formula  space group  system  method  result  measured
GeSb2SeTe3  -  two-dimensional crystal  PBEsol  lattice parameter a 4.142 angstrom; thickness between the outermost atoms 10.63 angstrom  -
CdCuO2  P3m1, #156  substitutional iron impurity at the copper site (FeCu) (site 2 of 2), 12.5% Fe  PBEsol  lattice parameter a 3.348 angstrom; unit cell dimension c 11.18 angstrom; average of the 4 shortest interatomic distances from the doping site 1.896 angstrom; relative change in volume per atom 0.744 %  -
CoNiSi4  P4/mmm  As substituting for Si, under -1% of biaxial strain in the (001) plane, 12.5% As  PBEsol  lattice parameter a 3.733 angstrom; unit cell dimension c 5.520 angstrom; average of the 4 shortest interatomic distances from the doping site 2.340 angstrom; relative change in volume per atom 1.985 %  -
C54 titanium disilicide  -  -  PBEsol  lattice parameter a 4.757 angstrom; b 8.169 angstrom; unit cell dimension c 8.509 angstrom; calculated density 4.179 g/cm³; average nearest-neighbor distance 2.524 angstrom; shortest interatomic distance 2.517 angstrom  a = 4.8, b = 8.268, c = 8.552 Å (diffraction, on the paper's own axes), density 4.12 g/cm³ (X-ray density)
CuPt-ordered GaP0.5As0.5  R3m, #160  substitutional aluminum impurity at the gallium site (AlGa) (next to 3 As and 1 P), 1 in 14  PBE  lattice parameter a 3.976 angstrom; unit cell dimension c 19.49 angstrom; average of the 4 shortest interatomic distances from the doping site 2.431 angstrom; relative change in volume per atom 0.012 %  -
cubic dimagnesium germanide  -  substitutional copper impurity at the magnesium site (CuMg), 1 in 32  r2SCAN  lattice parameter a 6.348 angstrom; average of the 4 shortest interatomic distances from the doping site 2.719 angstrom; relative change in volume per atom -0.876 %  -
GaP (gallium monophosphide)  -  substitutional silicon impurity at the phosphorus site (SiP), 1 in 16  PBEsol  lattice parameter a 5.444 angstrom; average of the 4 shortest interatomic distances from the doping site 2.363 angstrom; relative change in volume per atom 0.462 %  -
ordered Ta0.5Nb0.5As  Imm2, #44  substitutional zirconium impurity at the niobium site (ZrNb), 11.1% Zr  r2SCAN  lattice parameter a 3.449 angstrom; b 3.466 angstrom; unit cell dimension c 11.80 angstrom; average of the 6 shortest interatomic distances from the doping site 2.669 angstrom; relative change in volume per atom 0.810 %  -
BSb (boron antimonide)  -  substitutional aluminum impurity at the boron site (AlB) in a sheet, 1 in 16  PBE  lattice parameter a 3.730 angstrom; thickness between the outermost atoms 2.318 angstrom; average of the 3 shortest interatomic distances from the doping site 2.596 angstrom; relative variation of the area per atom -0.488 %  -
ordered Ge0.2Si0.8C  P3m1, #156  substitutional bismuth impurity at the silicon site (BiSi) (site 2 of 4), 1 in 16  PBE  lattice parameter a 3.162 angstrom; unit cell dimension c 12.94 angstrom; average of the 4 shortest interatomic distances from the doping site 2.187 angstrom; relative change in volume per atom 3.393 %  -
PbC2O4 (lead(II) oxalate)  P-1, #2  substitutional nitrogen impurity at the carbon site (NC) (site 1 of 2), 1 in 8  rev-vdW-DF2  lattice parameter a 5.553 angstrom; b 5.683 angstrom; unit cell dimension c 6.840 angstrom; average of the 2 shortest interatomic distances from the doping site 1.308 angstrom; relative change in volume per atom -0.037 %  -
chalcopyrite As2BeSn  I-42d, #122  substitutional silicon impurity at the tin site (SiSn), 1 in 8  r2SCAN  lattice parameter a 5.584 angstrom; unit cell dimension c 11.20 angstrom; average of the 4 shortest interatomic distances from the doping site 2.409 angstrom; relative change in volume per atom -1.878 %  -
Ag2GaAlO4  P-3m1  Sn substituting for Ga, 1 in 4  PBEsol  lattice parameter a 2.962 angstrom; unit cell dimension c 12.48 angstrom; average of the 6 shortest interatomic distances from the doping site 2.065 angstrom; relative change in volume per atom 3.690 %  -
ordered CdSe0.5Te0.5  P-4m2, #115  -  PBE  lattice parameter a 4.525 angstrom; unit cell dimension c 6.374 angstrom  -
Ag2AlMg  Fm-3m, #225  substitutional palladium impurity at the silver site (PdAg), 1 in 16  PBE  lattice parameter a 6.504 angstrom; average of the 8 shortest interatomic distances from the doping site 2.749 angstrom; relative change in volume per atom -0.715 %  -
AlCInO  P3m1, #156  -  PBEsol  lattice parameter a 3.473 angstrom; unit cell dimension c 5.415 angstrom; calculated density 4.986 g/cm³; average nearest-neighbor distance 1.999 angstrom; shortest interatomic distance 1.913 angstrom  -